Calculated properties

Task: estimate the r2SCAN result for Ba3Ga3TaSi2O14 (P321).
Answer: volume per atom 14 Å³ per atom
As measured, it has a volume of 14.17 Å³/atom (298 K, diffraction).

Q: What does r2SCAN give for ZnOsSc2 (Fm-3m, cubic)?
A: The volume per atom is 17 Å³ per atom.

Task: estimate the r2SCAN result for Sc2Ti6O (P-3m1).
Answer: volume per atom 17 Å³ per atom

Task: estimate the r²SCAN+rVV10 result for Ba3SiO5 (I4/mcm).
Answer: volume per atom 16 Å³ per atom
Experiment gives it a volume of 16.62 Å³/atom (diffraction).

Task: estimate the r²SCAN+rVV10 result for Al2Zn3Se6 (R3, rhombohedral).
Answer: volume per atom 24 Å³ per atom

Q: What does HSE06 give for Cu2HgSiTe3S (Cm)?
A: The volume per atom is 26 Å³ per atom.

Q: What does r²SCAN+rVV10 give for ScBi2S4Br (Pnma, orthorhombic)?
A: The volume per atom is 26 Å³ per atom.

Task: estimate the r2SCAN result for V3S (P42/nbc, tetragonal).
Answer: volume per atom 12 Å³ per atom
Measurements on V3S (I-42m) find a volume of 12.86 Å³/atom (diffraction).

Q: What does r2SCAN give for AlAu6Mg8 (R-3, rhombohedral)?
A: The volume per atom is 20 Å³ per atom.

Task: estimate the HSE06 result for ZnCa2Se2S (Cmc21, orthorhombic).
Answer: volume per atom 25 Å³ per atom

Q: What does r2SCAN give for Zn8Cu4Y (I4/mmm, tetragonal)?
A: The volume per atom is 14 Å³ per atom.

Task: estimate the r²SCAN+rVV10 result for LiSr2ReO6 (I4/m).
Answer: volume per atom 12 Å³ per atom

Task: estimate the r2SCAN result for BaAl2O4 (P63).
Answer: volume per atom 15 Å³ per atom
Experiment gives BaAl2O4 (P6322) a volume of 14.88 Å³/atom (diffraction).

Q: What does r²SCAN+rVV10 give for RbGeIO6 (P312, trigonal)?
A: The volume per atom is 15 Å³ per atom.

Q: What does r²SCAN+rVV10 give for CdCaSe2 (P-4m2, tetragonal)?
A: The volume per atom is 32 Å³ per atom.

Q: What does r2SCAN give for Pr3GaSe2 (C2/m)?
A: The volume per atom is 28 Å³ per atom.